Calculations on CuS2 (R-3m) with r2SCAN+D3(BJ) (remark: without LO-TO splitting) yield a highest zone-center phonon frequency of 290 cm-1. In the lab, CuS2 (Pa-3) shows a highest zone-centre phonon of 512 cm⁻¹ (powder, Raman scattering in a diamond anvil cell). With MACE-MPA-0+D3(BJ) (machine-learned potential), we obtain for SrCaBi4O8 (Cm) (remark: without LO-TO splitting) a highest zone-center phonon frequency of 652 cm-1. With PBEsol, we obtain for Fe4Ni3Mn (Pmmm) (remark: doubtful; without LO-TO splitting) a highest zone-center phonon frequency of 292 cm-1. Calculations on ZrV2NiSi2 (R-3m) with SevenNet-l3i5 (machine-learned potential) (remark: doubtful: it relaxed to a cell whose proportions differ from the given one's by over 8%; without LO-TO splitting) yield a highest zone-center phonon frequency of 387 cm-1.